Computed values

monoclinic ordered Hf0.5Zr0.5I2Cl [C2], (001) in-plane biaxial strain of +2%, no out-of-plane cell relaxation by optB88-vdW (remark: doubtful) → electronic density of states near the Fermi level (within about 0.2 eV) 0.516 states/eV per atom
MgZr3N [Pm-3m] by DFT (PBEsol) (remark: without LO-TO splitting) → maximum zone-center phonon frequency (no LO-TO splitting) 543 cm⁻¹
orthorhombic ordered Ba0.5Sr0.5NiZnGe2 [C222] by DFT (r2SCAN) → unit-cell parameter a 6.016 angstrom, length of lattice vector b 10.65 angstrom, c lattice constant 6.068 angstrom, density ρ 6.521 g/cm3, average nearest-neighbor distance ⟨d_NN⟩ 2.646 angstrom, d_min(Sr–first shell) 3.298 angstrom
SrMnSn3 [Pm-3m], on the lattice of SrMnGa3 by hybrid DFT (HSE06) → electronic density of states near the Fermi level (within about 0.4 eV) 0.363 states/eV per atom, degree of spin polarisation around E_F 19.29 %, highest spin magnetic moment among all atomic sites 2.989 μ_B
monoclinic SbAs3Te6 [P21/m] by PET-MAD-S 1.6 (machine-learned potential) → Hill shear modulus 7.58 GPa, Young's modulus (Voigt–Reuss–Hill average) 19.30 GPa, polycrystalline Poisson's ratio ν (Hill average) 0.272, polycrystalline longitudinal sound velocity 2.082 km/s, transverse wave speed c_T in a polycrystalline solid 1.164 km/s, Debye temperature (elastic) 120.3 K
orthorhombic Sn [Cmcm], -1.5% (001) biaxial strain by PET-MAD-S 1.6 (machine-learned potential) → cell volume per atom 37.7 Å^3/atom [experiment: unstrained Sn (I41/amd): volume 27.05 Å³/atom (diffraction)]
AgAl2S4 [P-42m], +0.5% biaxial strain in the (001) plane by N12 → cell volume per atom 21.5 Å^3/atom
cubic CrCo3 [Pm-3m] by PBEsol+DMFT → largest long-lived d-shell local moment in the paramagnetic state 0.566 μ_B, maximum instantaneous local moment of a d shell 2.109 μ_B, mass enhancement m*/m 1.575
cubic CrFe3Se4 [P-43m] by DFT (PBEsol) (remark: doubtful) → electronic density of states near the Fermi level (within about 0.2 eV) 1.053 states/eV per atom, degree of spin polarisation around E_F -69.69 %, highest spin magnetic moment among all atomic sites 2.562 μ_B
Cd3SeTe2 [C222] by DFT-LDA → electronic density of states near the Fermi level (within about 0.2 eV) 0.017 states/eV per atom
rhombohedral FeCoPt5 [R3m] by DFT (r2SCAN) → formation energy per atom -0.15 eV per atom
YScAl6 [P4/mmm] by PET-MAD-S 1.6 (machine-learned potential) → wavenumber of the lowest-lying optical phonon at the Brillouin zone centre (negative if imaginary) 148.1 cm⁻¹
rhombohedral InCuS [R-3m] by DFT (r2SCAN) → formation energy per atom -0.11 eV per atom
tetragonal ZrRh4Au4 [I4/mmm] by DFT (PBEsol) → formation energy per atom -0.20 eV per atom
Nb3Cr2Mo3 [Immm] by r2SCAN+rVV10 → electronic density of states near the Fermi level (within about 0.2 eV) 0.537 states/eV per atom
KRuBi2O6 [R3], -3.6% biaxial strain in the (0001) plane by GAM (remark: doubtful) → total energy per atom referenced to zero strain 10.97 meV/atom, ⟨σ_∥⟩ (tension positive) -3.897 GPa
cubic perovskite BaSiO3 [Pm-3m] by rigid-ion Morse (force field) (remark: without LO-TO splitting) → maximum zone-center phonon frequency (no LO-TO splitting) 740 cm⁻¹
orthorhombic Mn2FeCo4Ni5 [Pmm2], +3% (001) biaxial strain by DFT (r2SCAN) → magnetic moment 1.66 μ_B/atom
cubic KNbO3, +3% axial strain along [001] at fixed cross-section by AK13 → onset energy of strong light absorption (abs. coeff. 10/μm) 2.636 eV, reflectance at 589 nm 21.17 %, real part of the complex refractive index at 589 nm 2.704, imaginary part of the refractive index at 589 nm 0.000, real part of the complex refractive index at 193 nm 1.638, imaginary part of the refractive index at 193 nm 0.725 [experiment: unstrained KNbO3 (Amm2): refractive index 2.2 (single crystal, at 633 nm)]
trigonal Pt2PdCo3 [P3m1] by SevenNet-l3i5 (machine-learned potential) → B_0 195 GPa
tetragonal Ni3FePt4 [P4/mmm] by DFT (r2SCAN) → density ρ 15.78 g/cm3, average nearest-neighbor distance ⟨d_NN⟩ 2.630 angstrom, unit-cell parameter a 2.713 angstrom, c lattice constant 14.47 angstrom, average distance from the Ni site to its 12 nearest neighbors 2.655 angstrom
tetragonal CdZr2Mo [P4/mmm] by DFT (r2SCAN) → density ρ 7.978 g/cm3, average nearest-neighbor distance ⟨d_NN⟩ 2.928 angstrom, unit-cell parameter a 3.438 angstrom, average distance from the Cd site to its 14 nearest neighbors 3.241 angstrom
tetragonal BaVS2H [P4/mmm] by DFT (r2SCAN) → density ρ 4.410 g/cm3, average nearest-neighbor distance ⟨d_NN⟩ 2.415 angstrom, unit-cell parameter a 4.842 angstrom, c lattice constant 4.069 angstrom, average distance from the S site to its 2 nearest neighbors 2.421 angstrom
orthorhombic Sr2CaNP [Imma] by DFT (r2SCAN) → cell volume per atom 24.1 Å^3/atom
Bi3O4Cl [P4/mmm] by DFT (r2SCAN) → B_0 72 GPa
monoclinic ordered Ga0.5Al0.5P0.25Sb0.75 [C2] by MACE-MPA-0 (machine-learned potential) → cell volume per atom 27.1 Å^3/atom
YZn2Ga6 [P6/mmm], on the lattice of YAl2Ga6 by DFT (r2SCAN) → theoretical E_gap 0.00 eV
orthorhombic Cu2ZnGeS4 [Ama2] by PET-OMat-S (machine-learned potential) → formation energy per atom -0.46 eV per atom
hexagonal CsRbNaAs [P63mc], pressure: 1 GPa by hybrid DFT (HSE06) → electron effective mass 0.17 mₑ
Ti2TaNbCo4Al4 [Cm] by PET-OMat-S (machine-learned potential) → cell volume per atom 14.1 Å^3/atom
tetragonal ZrIr2Si3 [I4/mmm] by SevenNet-l3i5 (machine-learned potential) (remark: without LO-TO splitting) → maximum zone-center phonon frequency (no LO-TO splitting) 508 cm⁻¹
triclinic Ti9O17 [P-1], -2% (010) biaxial strain by hybrid DFT (HSE06) (remark: doubtful: the cell isn't fully relaxed) → cell volume per atom 10.2 Å^3/atom [experiment: unstrained Ti9O17 (P-1): volume 10.53 Å³/atom (diffraction)]